monoclinic BaPbHgO₂Br₂(010) (space group Cm), 10.3 Å slab / HSE06 / calculated bandgap energy: 3.91 eV
UBC (space group Cmcm), (100) surface, 3.6 Å film / HSE06 / calculated bandgap energy: 0.00 eV
trigonal Ti₆Pb₂O(10-10) (space group P-3m1), 15.4 Å slab / PBEsol / calculated bandgap energy: 0.00 eV
monoclinic ZrTi₅C₆(010) (space group C2/m), 9.3 Å slab / HISS / calculated bandgap energy: 0.00 eV
Sr2SeBr2 (space group R-3m), sheet, 1 layer / PBEsol+D3(BJ)+SOC / calculated bandgap energy: 3.27 eV
tetragonal Co₈Si(110) (space group I4/mmm), 10.4 Å slab / PBEsol / calculated bandgap energy: 0.00 eV
tetragonal Zn₂SeTe (space group I-42d) / SG4 / calculated bandgap energy: 1.20 eV [experimental value: ZnSe0.5Te0.5 (alloy, F-43m): band gap = 2.3 eV]
alpha-cristobalite silica(001) (space group P4₁2₁2), 8.8 Å slab / LDA / calculated bandgap energy: 3.64 eV [experimental value: bulk SiO2 (phase not stated): band gap = 9.0 eV (indirect)]
Ta4V4GaGe3 (space group P2/m) / HSE06 / calculated bandgap energy: 0.00 eV
orthorhombic Li₂O (lithium oxide) (space group Pnma), (001)-oriented surface, 11.7 Å slab / WC / calculated bandgap energy: 2.78 eV [experimental value: bulk Li2O (Fm-3m): band gap = 8.0 eV]
orthorhombic ScNiGa₂(010) (space group Cmcm), 18.9 Å slab / HSE06 / calculated bandgap energy: 0.00 eV
tetragonal ZnAl₂Se₄ (zinc aluminum selenide) (space group I-42m), (101)-oriented surface, 4.9 Å slab / sX-LDA / calculated bandgap energy: 1.76 eV [experimental value: bulk ZnAl2Se4 (phase not stated): band gap = 3.68 eV (single crystal, 10 K, direct, A exciton series limit, E||c, excitonic reflection spectra)]
orthorhombic PtNiCu₃(110) (space group Imm2), 8.4 Å slab / r²SCAN / calculated bandgap energy: 0.00 eV
AuAg4Sn (space group Amm2), (010) surface, 9.2 Å film / HSE06 / calculated bandgap energy: 0.00 eV
orthorhombic ScTiNi(001) (space group Pnma), 3.7 Å slab / HISS / calculated bandgap energy: 0.00 eV
tetragonal Au₄Cu (space group I4/m) / HSE06 / calculated bandgap energy: 0.00 eV
tetragonal AgCuAl₂Te₄ (space group I-42m) / GW (G0W0 from HSE06) / calculated bandgap energy: 1.64 eV
tetragonal VPd₂Cu(110) (space group P4/mmm), 3.8 Å slab / HSE06 / calculated bandgap energy: 0.00 eV
rhombohedral Ta₂W₂O₁₁ (space group R-3m), 2D form, 2L / HISS / calculated bandgap energy: 5.16 eV
orthorhombic MgO₃ (space group Aea2) / HSE06 / calculated bandgap energy: 5.37 eV
CdHg2SeTe2 (space group Cmc21), (100) surface, 20.2 Å film / r²SCAN / calculated bandgap energy: 0.70 eV
LiScPdSn (space group F-43m), (110) surface, 6.8 Å film / HSE06 / calculated bandgap energy: 0.00 eV
BaRu₂As₂, (101) surface slab, ~8 Å thick, indexed on the ordered crystal's axes / WC / calculated bandgap energy: 0.00 eV
orthorhombic CsHO(100) (space group Pnma), 11.0 Å slab / HISS+SOC / calculated bandgap energy: 4.53 eV
monoclinic PdAu₃Sn₆(001) (space group P2₁/c), 14.4 Å slab / PBEsol / calculated bandgap energy: 0.00 eV
tetragonal Nb₈Pb (space group I4/mmm) / HSE06 / calculated bandgap energy: 0.00 eV
trigonal Mg₂YAs₂(0001) (space group P-3m1), 13.7 Å slab / HSEsol / calculated bandgap energy: 0.00 eV
Zr4FeGa (space group P4/mcc) / PBEsol / calculated bandgap energy: 0.00 eV
rhombohedral LaYBi₂(11-20) (space group R-3m), 9.1 Å slab / HSE06 (remark: doubtful: the gap is so narrow that the bands may be crossed or inverted) / calculated bandgap energy: 0.04 eV
orthorhombic magnesium tin nitride / HSE06 / calculated bandgap energy: 2.34 eV [experimental value: MgSnN2 (alloy, Fm-3m): band gap = 2.3 eV]
tetragonal ZrTi₂V₂N₅ (space group I4/mmm) / PBEsol / calculated bandgap energy: 0.00 eV
tetragonal SrCoSi(100) (space group P4/nmm), 9.7 Å slab / mBEEF / calculated bandgap energy: 0.00 eV